First-principles data

crystal	space group	case	expt.	functional	result
CuF<sub>2</sub>	No. 61	-	CuF2 (P21/c): volume 11.45 Å³/atom (diffraction)	r²SCAN	volume 11.0 Å³ per atom
ScAlF<sub>6</sub>	No. 225	-	-	r2SCAN, harmonic	lowest optical phonon at Γ (negative if imaginary) by r2SCAN -36 cm⁻¹; highest phonon at Γ without the LO shift by r2SCAN 686 cm⁻¹; lowest phonon among the waves that double the cell (negative if imaginary) by r2SCAN -35 cm⁻¹; most imaginary phonon (negative, or 0 if there is none) by r2SCAN -36 cm⁻¹; top of the phonon spectrum by r2SCAN 751 cm⁻¹
Cs2LiFe2S4	C2	-	-	r²SCAN	volume 25.7 Å³ per atom
CsTaB<sub>2</sub>O<sub>6</sub>	No. 9	gap: HSE06, wavelength: 589, thickness: 500	-	an independent-particle absorption spectrum (r2SCAN+rVV10, shifted to HSE06's gap)	Abbe number 37.3
RbVCl<sub>3</sub>	No. 194	-	-	r²SCAN	density 3.12 g/cm³; energy above competing phases -45 meV/atom; cohesive energy 3.85 eV/atom
Li<sub>2</sub>BaSiSe<sub>4</sub>	No. 121	-	band gap 2.47 eV (tetragonal), density 4.16 g/cm³ (tetragonal, calculated from X-ray cell)	HSEsol	computed least direct gap 2.71 eV; density 4.22 g/cm³; energy above competing phases -19 meV/atom
TiTaTeI7	P2	-	-	r2SCAN+D4	volume 37.3 Å³ per atom
Th<sub>2</sub>O<sub>2</sub>NH	No. 115	-	-	r²SCAN	shear modulus 83 GPa; Young's modulus 213 GPa
Na<sub>3</sub>RhH<sub>4</sub>	No. 139	start: r²SCAN	-	G0W0 from r2SCAN	least direct gap by G0W0 from r2SCAN 1.89 eV; excess of the least direct gap over the band gap by G0W0 from r2SCAN 0.02 eV
RbNa2Cd3As3	P63/mcm	-	-	r²SCAN	formation energy -0.44 eV per atom
CuAlGeSe4	I-4	-	CuAlGeSe4 (tetragonal): band gap 2.34 eV	r2SCANh	computed band gap 2.05 eV
strontium chromium ruthenium oxide (Sr2CrRuO6)	R-3, no. 148	double counting: following, kelvin: 600	-	PBEsol+DMFT at 600 K, paramagnetic	paramagnet's gap by DMFT 1.3 eV; paramagnet's largest lasting local moment along one axis by DMFT 2.8 μB; largest instantaneous local moment along one axis by DMFT 3.00 μB
RuVO<sub>5</sub>	No. 36	-	-	r2SCAN+U	magnetic moment 0.00 μB per atom
LiCaSbO<sub>4</sub>	No. 13	-	-	r²SCAN	formation energy -2.19 eV per atom
CsHgSF	No. 12	-	-	HSE	volume 34.5 Å³ per atom
β-SrBr<sub>2</sub>	-	-	-	r2SCAN+rVV10	computed band gap 4.76 eV
Sc<sub>3</sub>RuC<sub>4</sub>	No. 71	-	-	GGA-PBE	bulk modulus 181 GPa
TlPbLaSe<sub>6</sub>	No. 97	-	-	HSE	computed band gap 1.05 eV
Fe3O4	Imma	-	Fe3O4 (inverse spinel, Fd-3m): density 5.2 g/cm³	r2SCAN+U	density 5.11 g/cm³
KSi<sub>2</sub>O<sub>4</sub>(OH)	No. 19	-	-	evGW0	computed band gap 9.17 eV
YZnAlSi<sub>2</sub>	No. 156	-	-	r²SCAN	formation energy -0.42 eV per atom
ferroelectric CsH<sub>2</sub>PO<sub>4</sub>	-	-	CsH2PO4 (monoclinic, P21/m): density 3.2 g/cm³	r2SCAN+rVV10	density 3.39 g/cm³; energy above competing phases -15 meV/atom; cohesive energy 4.55 eV/atom
Mn<sub>4</sub>Pd<sub>5</sub>Sn<sub>4</sub>	No. 215	-	-	r²SCAN	magnetic moment 1.26 μB per atom
FeTa2Se6	P63/mcm	-	-	r2SCAN+rVV10	computed band gap 1.08 eV